{"formula": "sphalerite (ZnS)", "case": "+3% uniaxial deformation along [110], cell otherwise fixed", "xc": "GLLB-SC", "theoretical direct gap Eg,dir [eV]": 3.386, "measured": "unstrained ZnS (cubic, F-43m): band gap = 3.8 eV (single crystal)"}
{"formula": "Au2VNb", "sg": "No. 123", "case": "+1.5% (110) biaxial strain", "xc": "HSE", "theoretical band-gap energy [eV]": 0.00}
{"formula": "Ca3AlGa2Si2TaO14", "sg": "No. 5", "xc": "SevenNet-0 (machine-learned potential)", "highest Γ-point phonon frequency of the simulation cell [cm-1]": 964.1, "E_mix (ref. Ca3Ga3Si2TaO14 and Ca3Al3Si2TaO14, both P321) [meV/atom]": 0.032}
{"formula": "Zn6CuPd2", "sg": "No. 189", "xc": "r²SCAN", "ρ(300 K) [μΩ-cm]": 7.9}
{"formula": "RuYGe3", "sg": "No. 107", "xc": "GGA-PBEsol", "DOS within ~0.2 eV of EF [states/eV per atom]": 0.354, "shear modulus (VRH average) [GPa]": 41.32, "Hill-averaged Young's modulus [GPa]": 110.5, "C11 [GPa]": 172.3, "C12 [GPa]": 73.24, "C13 [GPa]": 89.36}
{"formula": "Zr2TeSe6", "sg": "No. 12", "xc": "HSE", "theoretical direct gap Eg,dir [eV]": 1.384, "reciprocal of the direction-averaged inverse hole effective mass [m0]": 0.848}
{"formula": "Cd6SeS3Te2", "sg": "C2", "xc": "DFT-LDA", "remark": "doubtful: it includes the strain energy of another functional's geometry", "E_form [eV/atom]": -0.50}
{"formula": "HfNi", "sg": "P4/nmm", "xc": "HISS", "lowest zone-centre optic mode frequency (negative when imaginary) [cm-1]": 87.94}
{"formula": "CuBaSi2P3", "sg": "No. 11", "xc": "GGA-PBEsol", "volume [Å³ per atom]": 20.8}
{"formula": "RuPtNi2Ge2", "sg": "P4mm", "xc": "r²SCAN", "crystal density [g/cc]": 11.65, "mean nearest-neighbor separation [Å]": 2.395, "cell length a [Å]": 3.592, "c-axis length [Å]": 6.177, "average nearest-neighbor distance at the 13-coordinate Ru site [Å]": 2.821}
{"formula": "AlCa2AsO6", "sg": "No. 225", "xc": "LDA (VWN)", "remark": "doubtful", "reciprocal of the direction-averaged inverse hole effective mass [m0]": 0.912}
{"formula": "wolframite NbInO4", "case": "[100], [010] shear strain component = +4.5%", "xc": "CAM-B3LYP", "remark": "without LO-TO splitting", "ω_max(Γ) [cm-1]": 843, "measured": "unstrained NbInO4 (P2/c): highest zone-centre phonon = 817 cm⁻¹ (powder, Raman spectroscopy)"}
{"formula": "TiZrS3Se", "sg": "Cm", "xc": "r2SCAN+rVV10", "E_form [eV/atom]": -1.65}
{"formula": "Ti2Hf2AsSb", "sg": "No. 107", "xc": "HSE03", "volume [Å³ per atom]": 18.6}
{"formula": "NaLiScMnSe4", "sg": "P2/m", "xc": "r²SCAN", "theoretical band-gap energy [eV]": 0.00}
{"formula": "Be4Ra2AsP3", "sg": "No. 38", "xc": "HSE", "theoretical band-gap energy [eV]": 0.94}
{"formula": "BiLi3", "sg": "No. 71", "xc": "r²SCAN", "reciprocal of the direction-averaged inverse hole effective mass [m0]": 0.239}
{"formula": "Ag8Al", "sg": "I4/mmm", "case": "+3% biaxial strain in the (110) plane", "xc": "HSE", "volume [Å³ per atom]": 17.6}
{"formula": "AgCuZrMg", "sg": "No. 216", "xc": "HSE", "DOS within ~0.2 eV of EF [states/eV per atom]": 0.343, "⟨vF⟩ [10⁵ m/s]": 5.856}
{"formula": "InLiSe2", "sg": "No. 122", "case": "keeping the LiGaSe2 lattice", "xc": "r2SCAN+D4", "lowest zone-centre optic mode frequency (negative when imaginary) [cm-1]": 54.77, "ε∞ (isotropic average)": 5.545, "direction-averaged n(0)": 2.355, "birefringence Δn (ne − no)": 0.009, "measured": "InLiSe2 (Pna21): refractive index = 2.5228 (single crystal, at 500 nm, least principal value, as-grown crystal, n_X)"}
{"formula": "AlIn2P2As", "sg": "No. 156", "xc": "PET-MAD-S 1.6 (machine-learned potential)", "lowest zone-centre optic mode frequency (negative when imaginary) [cm-1]": 50.44, "κl,avg (300 K) [W/m·K]": 32.88, "300 K lattice thermal conductivity (LTC) transverse to the c axis [W/m·K]": 36.48, "lattice thermal conductivity κL along c at 300 K [W/m·K]": 25.68, "orientation-averaged phonon thermal conductivity at 300 K for isotopically pure material [W/m·K]": 32.97}
{"formula": "Al2TeSe", "sg": "No. 187", "xc": "optPBE-vdW", "bulk modulus B0 [GPa]": 23}
{"formula": "AlGaZnSe3Te", "sg": "No. 1", "xc": "r²SCAN", "remark": "without LO-TO splitting", "ω_max(Γ) [cm-1]": 356}
{"formula": "B3P2Sb", "sg": "P3m1", "case": "+1% biaxial strain in the (0001) plane", "xc": "r²SCAN", "lowest zone-centre optic mode frequency (negative when imaginary) [cm-1]": 129.4, "κl,avg (300 K) [W/m·K]": 123.0, "300 K lattice thermal conductivity (LTC) transverse to the c axis [W/m·K]": 148.9, "lattice thermal conductivity κL along c at 300 K [W/m·K]": 71.13, "orientation-averaged phonon thermal conductivity at 300 K for isotopically pure material [W/m·K]": 140.4}